{"compound": "AgMnO2", "space_group": "C2/m", "system": "+1% biaxial strain in the (100) plane", "method": "DFT-HSE06", "remark": "not the ground state", "theoretical VBM–CBM gap [eV]": 1.8, "lab value": "unstrained AgMnO2 (C2/m): band gap 1.43 eV (powder, indirect optical transition)"}
{"compound": "Ta2Al3In", "space_group": "Fmmm", "method": "DFT (LDA)", "theoretical VBM–CBM gap [eV]": 0.0}
{"compound": "Sr2Rh3Al", "space_group": "R-3m", "method": "AM05", "theoretical VBM–CBM gap [eV]": 0.0}
{"compound": "CaGeTe2", "space_group": "R-3m", "system": "at 2 GPa", "method": "r2SCAN0", "theoretical VBM–CBM gap [eV]": 2.7}
{"compound": "Zn5CdS6", "space_group": "R3m", "method": "DD-RSH-CAM", "theoretical VBM–CBM gap [eV]": 3.3}
{"compound": "TaNb2S6", "space_group": "Cm", "method": "r2SCAN+D3(BJ)", "theoretical VBM–CBM gap [eV]": 0.0}
{"compound": "Ga8NP7", "space_group": "P-4m2", "system": "same cell size and shape as Al8NP7", "method": "DFT-HSE06", "theoretical VBM–CBM gap [eV]": 1.4}
{"compound": "Cd2SnGeP4", "space_group": "I-4", "system": "+3.6% biaxial strain in the (100) plane, other dimensions held", "method": "DD-RSH-CAM+SOC", "theoretical VBM–CBM gap [eV]": 0.9}
{"compound": "Ca4N2ClI", "space_group": "R-3m", "method": "DFT-HSE06", "theoretical VBM–CBM gap [eV]": 3.4}
{"compound": "2H-AgInO2", "space_group": "P63/mmc", "method": "DFT-HSE06", "theoretical VBM–CBM gap [eV]": 1.7, "lab value": "AgInO2 (3-layer polytype, R-3m): band gap 2.05 eV (powder, diffuse reflectance)"}
{"compound": "Hf3TiS5Se3", "space_group": "P3m1", "method": "M11", "theoretical VBM–CBM gap [eV]": 5.2}
{"compound": "BiBa4AsO8", "space_group": "Cmmm", "system": "same cell size and shape as Ba4BiSbO8", "method": "DFT-HSE06", "theoretical VBM–CBM gap [eV]": 2.5}
{"compound": "NiAs-type barium monoxide", "method": "B3LYP", "theoretical VBM–CBM gap [eV]": 4.2, "lab value": "BaO (rocksalt, Fm-3m): band gap 4.0 eV"}
{"compound": "Mo2WS2Se4", "space_group": "Cm", "system": "uniaxial ε_[010] = +2.4%, ε⊥ = 0", "method": "rVV10", "theoretical VBM–CBM gap [eV]": 0.8}
{"compound": "niobium monoxide", "space_group": "Pm-3m", "system": "P = 7.5 GPa", "method": "HSE03", "theoretical VBM–CBM gap [eV]": 0.0, "lab value": "NbO (Pm-3m) at ambient pressure: band gap 0 eV (a metal, no gap)"}
{"compound": "CdI2-type hafnium disulphide", "system": "P = 2 GPa", "method": "r2SCAN+rVV10", "theoretical VBM–CBM gap [eV]": 1.1, "lab value": "HfS2 (1T octahedral layered, P-3m1) at ambient pressure: band gap 1.96 eV"}